Simulation summary

formula, space group, case, method, remark, result, lab value
MnFe₂Pd₃Ni₆, "Pm, monoclinic", -, DFT (PBEsol), -, "near-Fermi-level density of states (DOS, window half-width ≈ 0.4 eV) 0.780 states/eV per atom; spin polarization near the Fermi level -40.06 %; largest local magnetic moment (spin contribution) 3.442 μ_B", -
LaBi2O4Cl, P4/mmm, "neutral La-on-Bi antisite, 32-atom cell, from the pure elements", SevenNet-l3i5 (machine-learned potential), -, ΔEf -5.59 eV, -
BiI₃ (bismuth triiodide), "P3̄1m, trigonal", "sheet, number of layers: 1", optB86b-vdW, -, ionisation energy 6.58 eV, "BiI3 (R-3): ionisation energy 6.3 eV (film, ultraviolet photoelectron spectroscopy)"
ordered GaAs₀.₈Sb₀.₂, "R3m, rhombohedral", -, WC, doubtful: it includes the strain energy of another functional's geometry, E_f -0.27 eV per atom, -
HfNbC₂, "P4/mmm, tetragonal", "Hf-site Zr, 1/8 substitution", TPSS, -, "near-Fermi-level density of states (DOS, window half-width ≈ 0.4 eV) 0.280 states/eV per atom", -
GeNiSi, F-43m, "(110) surface, 4.0 Å film", AM05, doubtful: it includes the strain energy of another functional's geometry, surface formation energy 1.25 J/m², -
ordered Zn₀.₅Cd₀.₅Te, "I4̄2d, tetragonal", "(110) surface, thickness t = 8.9 Å", DFT (PBE), -, calculated band gap 1.65 eV, -
ordered CoNiGe₀.₅Si₁.₅, "Pm, monoclinic", -, DFT-LDA, -, E_f -0.49 eV per atom, -
ordered Ga₀.₂Al₀.₈P₀.₈As₀.₂, "R3m, rhombohedral", "(112̄0) surface, thickness t = 3.9 Å", DFT (PBEsol), -, surface formation energy 0.75 J/m², -
ordered Ge₀.₅Si₀.₅O₂, "P2₁, monoclinic", "(100) surface, thickness t = 4.3 Å", DFT (PBEsol), -, electron affinity χ 4.13 eV, -
ordered Hf₀.₅Ti₀.₅SSe, "Pm, monoclinic", "sheet, 2 monolayers", DFT (PBEsol), -, vacuum work function 5.43 eV, -
rock-salt ZnO, Fm-3m, "neutral O vacancy, 32-atom cell", PBE0@PBE, -, calculated largest energy gap near the Fermi level 2.864 eV; calculated HOMO-LUMO gap 2.864 eV, "undoped ZnO (adamantine, P63mc): band gap 3.3 eV (300 K)"
ordered In₀.₅Al₀.₅As₀.₅Sb₀.₅, "R3m, rhombohedral", "(112̄0) surface, thickness t = 7.8 Å", DFT (PBEsol), -, vacuum work function 4.00 eV, -
ordered Sn₀.₁₂₅Si₀.₈₇₅C, "Cm, monoclinic", -, SevenNet-l3i5+D3(BJ) (machine-learned potential), -, bulk modulus B 207 GPa, -
RuWO₅, "Amm2, orthorhombic", "(010) surface, thickness t = 5.9 Å", DFT (PBEsol), -, "near-Fermi-level density of states (DOS, window half-width ≈ 0.2 eV) 0.472 states/eV per atom", -
ordered In₀.₅Ga₀.₅Se, "P3̄m1, trigonal", "neutral H in an interstitial position, 32-atom supercell", r2SCAN+D3(BJ), "doubtful: the moment doesn't fit the electron count, so bands are partly filled on this k-mesh", total magnetization of the cell 0.667 μ_B; largest local magnetic moment (spin contribution) 0.118 μ_B, -
GeBi2Te4, -, "sheet, under +1% of biaxial strain in its plane", hybrid DFT (HSE06), doubtful, electron affinity χ 4.90 eV, -
θ-aluminum oxide, "C2/m, monoclinic", -, DFT-LDA, -, lattice parameter a 11.71 Å; unit cell dimension b 2.899 Å; c-axis length 5.600 Å, "a = 11.795, b = 2.91, c = 5.621 Å (powder, diffraction structure refinement, on the paper's own axes)"
Co2SbAsS2, P21, "(001) surface, 5.7 Å film", DFT (PBE), -, surface formation energy 0.71 J/m², -
MoVS₃Te, "Pm, monoclinic", "sheet, number of layers: 1", PBE+D3(BJ), -, cleavage energy 0.62 J/m², -
WHfS₂Se₂, "P3m1, trigonal", "neutral Se vacancy (next to 3 Hf), 24-atom simulation cell, with respect to the elemental phases", MACE-MPA-0 (machine-learned potential), doubtful: it includes the strain energy of another functional's geometry, ΔEf 2.00 eV, -
CuPt-ordered InGaSb2, R3m, -, DFT (PBEsol), -, E_f -0.09 eV per atom, -
YSc2InN4, I-4m2, "(100) surface, 11.6 Å film", DFT-LDA, -, electron affinity χ 2.86 eV, -
HfZrO4, P21/c, "(010) surface, 7.3 Å film", HSE06@PBE, -, electron affinity χ 3.09 eV, -